- O6Si2Ti (C222): HSE06 computed smallest direct gap 5.957 eV
- As5Co3Ni6Sr (P63/mmc): PBE volume 15 Å³ per atom
- S6Sn2Ti, ultrathin sheet: LDA ionization potential 6.5 eV
- CaO6Sn2Sr (I-42m): mBJ computed band gap 3.9 eV
- F6NaRbTi (F-43m): PBE static dielectric constant 6
- AsAuClTl (P3m1), at 1 GPa: rev-vdW-DF2 (remark: doubtful) mean Fermi velocity 3.194 10⁵ m/s
- PbGeSiN4 (Pm), on the lattice of SnGeSiN4: PBE computed band gap 0.7 eV
- C15 Al2Ca (Fd-3m), at 2 GPa: PBEsol lattice constant a 7.861 Å, density 2.572 g/cm³, mean distance to the nearest neighbour 2.939 Å, shortest distance from Ca to its first shell of neighbours 3.259 Å, longest distance from Ca to its first shell of neighbours 3.404 Å, change in volume -3.089 % [measured: Al2Ca (C15 (Cu2Mg type), Fd-3m) at ambient pressure: a = 8.04 Å (diffraction); Al2Ca (Fd-3m) at ambient pressure: density 2.405 g/cm³ (X-ray density)]
- Br4InNa (P3m1): optB88-vdW volume 29 Å³ per atom [measured: Br4InNa (P212121): volume 32.80 Å³/atom (diffraction)]
- Ga2Se3 (P6122), at 4.5 GPa: PBEsol volume 22 Å³ per atom [measured: Ga2Se3 (Cc) at ambient pressure: volume 24.56 Å³/atom (diffraction)]
- Ti4AlC2Sn (P-6m2), +6.75% shear strain between [11-20] and [0001]: PET-OMat-S (machine-learned potential) energy relative to the unstrained cell 20.09 meV/atom, shear stress 6.354 GPa
- GST124 (I-4m2): LDA formation energy 0.0 eV per atom [measured: GeSb2Te4 (layered tetradymite-like, R-3m): formation enthalpy -79.14 kJ/mol, or -0.1172 eV/atom (298 K, silver-saturated, extrapolated from 455-505 K, EMF of galvanic cells)]